- W2BiCuO8 (P1, No. 1), biaxially strained by -0.5% in the (001) plane: DD-r2SCANH theoretical energy gap 2.47 eV; vs expt.: unstrained W2BiCuO8 (P1): band gap = 1.8 eV (powder, UV-visible absorption)
- SnRhMnTi (F-43m, No. 216), fixed TiMnRhGe cell: SCAN magnetization M 0.00 μB/atom
- Al2NP (Pmn21): AM05 theoretical energy gap 0.22 eV
- Ag4CaP2 (R-3m): vdW-DF-cx theoretical energy gap 0.00 eV
- Ag3K3P2 (R-3m, No. 166): r2SCAN meta-GGA min. optical phonon freq. at Γ (imag. as negative) 66.32 1/cm, mean high-frequency relative permittivity 6.823, directionally averaged long-wavelength refractive index 2.612
- AgSrGe3 (I4mm, No. 107): SOGGA (remark: without LO-TO splitting) ω_max(Γ) 215 1/cm
- Ti2Zn5Ir (I4/mmm): PET-OMAD-S (machine-learned potential) bulk modulus B0 136 GPa
- TiSiO4 (titanium orthosilicate) (I-4m2, No. 119): PET-OMAD-S (machine-learned potential) Hill-averaged shear modulus GH 24.22 GPa, aggregate Young's modulus Y (VRH) 67.78 GPa, frequency of the highest optical mode at Γ in the computed cell 1127 1/cm, Poisson's ratio νH in the Hill approximation 0.399, longitudinal wave velocity of the polycrystalline aggregate 8.760 km/s, aggregate shear-wave velocity VS 3.585 km/s